DFT results

perovskite NiKF₃
functional: HSE06
calculated E_g (direct): 6.19 eV
ρ: 3.93 g/cm³
formation energy ΔE_cp relative to the most competing phases: -17 meV per atom
experiment: band gap 6.2 eV (cubic perovskite, approximate value), density 3.986 g/cm³ (cubic perovskite, 298 K, X-ray density)

Li₂Ga₂O₇B₂ (P2₁/m, monoclinic)
functional: HSE06
calculated E_g (direct): 5.82 eV
ρ: 3.12 g/cm³
formation energy ΔE_cp relative to the most competing phases: 61 meV per atom

BaWO₆Te (R3, rhombohedral)
functional: PBE0
calculated E_g (direct): 5.30 eV
ρ: 6.02 g/cm³
formation energy ΔE_cp relative to the most competing phases: 175 meV per atom

LiKF₂ (I4̄2d, tetragonal)
functional: HSE06
calculated E_g (direct): 8.74 eV

GdInO3 (P63/mmc)
functional: r²SCAN
calculated E_g (direct): 2.57 eV

LuHO (P4₂/mmc, tetragonal)
functional: HSE06
calculated E_g (direct): 4.53 eV

Y₃Pb₄F₁₇ (R3̄, rhombohedral)
functional: r2SCAN+rVV10
calculated E_g (direct): 5.66 eV

Y₅O₄F₇ (Aem2, orthorhombic)
functional: r2SCAN0
calculated E_g (direct): 7.65 eV
ρ: 5.15 g/cm³
formation energy ΔE_cp relative to the most competing phases: 25 meV per atom

InKSe₂ (I4̄2d, tetragonal)
functional: r2SCANh
calculated E_g (direct): 2.41 eV
ρ: 3.97 g/cm³
formation energy ΔE_cp relative to the most competing phases: 38 meV per atom
experiment: InKSe2 (C2/c): optical gap 2.71 eV (at an unstated temperature, from a Tauc plot of absorption, on a film)

MgLi₂S₂ (P3̄m1, trigonal)
functional: r2SCANh
calculated E_g (direct): 5.17 eV
ρ: 2.12 g/cm³
formation energy ΔE_cp relative to the most competing phases: 22 meV per atom

Lu₁₀O₂₃Se₄ (P1, triclinic)
functional: HSE06
calculated E_g (direct): 5.15 eV
ρ: 7.57 g/cm³
formation energy ΔE_cp relative to the most competing phases: 80 meV per atom

NaKTe₅ (Cmcm, orthorhombic)
functional: HSE06
calculated E_g (direct): 0.37 eV

ScF3 (Pm-3m)
functional: HSE06
calculated E_g (direct): 9.34 eV

Nb₄Na₂O₁₁ (P1, triclinic)
functional: r2SCANh
calculated E_g (direct): 4.27 eV
ρ: 4.79 g/cm³
experiment: Nb4Na2O11 (C2/c): band gap 3.6 eV (powder), density 4.82 g/cm³ (X-ray density)

rhombohedral FeLaO₃
functional: HSE06
calculated E_g (direct): 3.73 eV

Ga₃PSe₃ (Cm, monoclinic)
functional: HSE06
calculated E_g (direct): 1.88 eV
ρ: 4.79 g/cm³